When Hg2GeTe4 in I-42m is calculated with MACE-MPA-0 (machine-learned potential), the bulk modulus is 16 GPa.
When Ta2Mo3C2N3 in P-6m2 is calculated with r2SCAN, the formation enthalpy is -0.58 eV/atom.
When kesterite-type Cu2ZnSiTe4 is calculated with r2SCAN+rVV10, the formation enthalpy is -0.21 eV/atom.
When Sr2MgBi2 in Cmc2_1 is calculated with PBEsol, the lowest Γ-point phonon frequency excluding acoustic modes (imaginary reported as negative) is 44.97 cm^-1.
We ran LDA on ordered Sn0.4Si0.6 in Cm (with the lattice vectors of Ge2Si3) and found that its mean density of states in a window of roughly ±0.2 eV centred on EF is 0.092 states/eV per atom.
When In4N3As in P3m1 is calculated with PBEsol, the lowest Γ-point phonon frequency excluding acoustic modes (imaginary reported as negative) is 32.81 cm^-1.
We ran PBEsol on Hf2ZrCo3Zn3In3 in Imm2 and found that its speed of sound (shear waves, polycrystal) is 2.022 km s⁻¹ and its elastic Debye temperature θD is 270.8 K.
We ran SevenNet-l3i5 (machine-learned potential) on YScAgIn in F-43m and found that its atomic volume is 23.9 Å³/atom.
We ran LDA on ZrSe2 in R3m and found that its mean density of states in a window of roughly ±0.2 eV centred on EF is 0.617 states/eV per atom and its mean Fermi velocity ⟨vF⟩ is 1.868 10⁵ m/s.
We ran PET-OMat-S (machine-learned potential) on SnPt3Ge2 in P6/mmm (remark: doubtful: it relaxed to a cell whose proportions differ from the given one's by over 8%) and found that its polycrystalline shear modulus in the Voigt-Reuss-Hill approximation is 15.93 GPa, its Young's modulus (Voigt–Reuss–Hill average) is 46.02 GPa, its C11 is 160.7 GPa, its C12 is 154.8 GPa, its C13 is 97.83 GPa and its C33 is 211.9 GPa.
We ran PET-MAD-S 1.6 (machine-learned potential) on Pb2Cd2S3Te in Cm (uniaxially strained by -0.8% along [010]) (remark: without LO-TO splitting) and found that its ω_max(Γ) is 240 cm^-1.
We ran PET-OMat-S+D3(BJ) (machine-learned potential) on cinnabar-type HgSe in P3_221 (remark: doubtful) and found that its orientation-averaged phonon thermal conductivity at 300 K is 0.660 W/m-K, its lattice thermal conductivity perpendicular to the c axis at 300 K is 0.630 W/m-K, its κL,c(300 K) is 0.720 W/m-K and its isotropic average of the lattice thermal conductivity tensor at 300 K in the absence of isotopic disorder is 0.663 W/m-K. Measurements on HgSe (F-43m) find a thermal conductivity of 0.01 W/(cm K) (300 K, lattice part) and a thermal conductivity of 1 W/(m K) (300 K).
We ran r2SCAN on In2GaAlS4 in I-4 and found that its directionally averaged hole effective mass (harmonic mean) is 0.547 m_0.
We ran HSE06 on Mn2FeSn3 in Cmmm (remark: doubtful; without LO-TO splitting) and found that its ω_max(Γ) is 245 cm^-1.
We ran MACE-MPA-0 (machine-learned potential) on Zr2Tl in I4/mmm and found that its lowest Γ-point phonon frequency excluding acoustic modes (imaginary reported as negative) is 100.2 cm^-1.
When SnZr2Se3Te3 in Cm is calculated with rVV10, the theoretical electronic band gap is 0.00 eV.
When Ca3MgPSbI2 in Pm (with the lattice vectors of Ca3MgPAsI2) is calculated with r2SCAN, the lowest Γ-point phonon frequency excluding acoustic modes (imaginary reported as negative) is 46.56 cm^-1.
When K3O4F in I4/mmm is calculated with HSE06, the bulk modulus is 26 GPa.
When Al4TiO8 in C2/m is calculated with LDA, the directionally averaged hole effective mass (harmonic mean) is 3.728 m_0.
When MgGeN2 in P3m1 is calculated with HSE06, the theoretical electronic band gap is 1.47 eV. Experimentally, MgGeN2 (Pna21) has a band gap of 4.28 eV (film, optical transmittance).
We ran PET-OMat-S (machine-learned potential) on Mo7Al in Cmmm and found that its lowest Γ-point phonon frequency excluding acoustic modes (imaginary reported as negative) is 129.7 cm^-1.
We ran r2SCAN+SOC on Ti6MoW3Al2 in I4mm and found that its mean density of states in a window of roughly ±0.4 eV centred on EF is 0.936 states/eV per atom and its E_mix (ref. Ti3Mo2Al and Ti3W2Al, both P4/mmm) is 0.936 meV atom⁻¹.
We ran HSE06 on FeCd2Ag in P4/mmm (remark: doubtful) and found that its atomic volume is 18.2 Å³/atom.
When ScCu2Al3 in P6/mmm is calculated with LDA, the C33 is 259.0 GPa, the C44 is 89.59 GPa, the VRH Poisson's ratio is 0.211, the longitudinal wave speed cL in a polycrystal is 7.030 km s⁻¹, the speed of sound (shear waves, polycrystal) is 4.256 km s⁻¹ and the elastic Debye temperature θD is 568.2 K.
When Zr2SiGeO8 in I-4m2 (ε_biax = +2% in the (110) plane) is calculated with r2SCAN, the (110) out-of-plane strain is -2.399 %.
We ran WC+SOC on AlB2-type NbB2 in P6/mmm and found that its mean density of states in a window of roughly ±0.2 eV centred on EF is 0.342 states/eV per atom and its mean Fermi velocity ⟨vF⟩ is 8.185 10⁵ m/s.
When TiCoAl in I4mm is calculated with r2SCAN, the room-temperature resistivity is 48.7 μΩ·cm.
When Hf3SSe3Te2 in P3m1 is calculated with BEEF-vdW, the mean density of states in a window of roughly ±0.2 eV centred on EF is 0.229 states/eV per atom.
When Cu2CdPbS4 in I-42m is calculated with HSE06 (remark: doubtful), the theoretical minimum direct energy gap is 0.282 eV.
When K2TeBr4I2 in I4/mmm is calculated with PBEsol, the atomic volume is 36.2 Å³/atom.
We ran PBEsol on HSE06 bands + SOC on ordered CdS0.5Se0.5 in R3m (ε_biax = -3% in the (0001) plane) and found that its orientation-averaged electron mobility at 300 K is 582.8 cm²/Vs, its average electron mobility μe parallel to the strain plane at 300 K is 564.8 cm²/Vs, its out-of-plane electron mobility at 300 K under in-plane strain is 618.7 cm²/Vs, its 300 K hole mobility μp, avg. over crystal directions is 66.51 cm²/Vs, its average μh in the strain plane at 300 K is 89.78 cm²/Vs and its p-type carrier mobility at 300 K, perpendicular to the plane of applied strain is 19.99 cm²/Vs.
We ran PET-OMat-S (machine-learned potential) on CoIr3Ni in Cm and found that its formation enthalpy is 0.00 eV/atom.